First-principles data

Formula; Space group; Case; Functional; Remark; Result; lab value
K3NaCr2O8; P-3m1; +2% biaxial strain in the (10-10) plane; LAK; -; electron effective mass 4.25 m₀; -
Al2NiRu; No. 123; +2% biaxial strain in the (110) plane, other dimensions held; PBEsol; -; "D(E) averaged from about 0.2 eV below to about 0.2 eV above EF 0.360 states/eV per atom; average vF 5.191 10⁵ m/s; strain energy per atom 13.37 meV/atom; mean in-plane stress σ∥ (positive = tensile) 8.409 GPa"; -
TaCu3As2I2; No. 8; -; PET-OMat-S (machine-learned potential); -; enthalpy of formation 0.0 eV atom⁻¹; -
ZnInH3; No. 221; -; PBE; -; average volume per atom 12 Å³/atom; -
Ga2PdLi; No. 225; -; LDA; -; average volume per atom 14 Å³/atom; volume = 13.87 Å³/atom (diffraction)
wurtzite indium antimonide; -; -; PBE; without LO-TO splitting; highest phonon wavenumber at q = 0 (without LO–TO splitting) 168 cm-1; InSb (F-43m): highest zone-centre phonon = 184.8 cm⁻¹
TaSnTiSe6; -; free-standing 2D crystal; PET-OMAD-S (machine-learned potential); -; enthalpy of formation -0.7 eV atom⁻¹; -
rock-salt LiBr; Fm-3m; -; TPSS; -; theoretical VBM–CBM gap 5.2 eV; band gap = 7.6 eV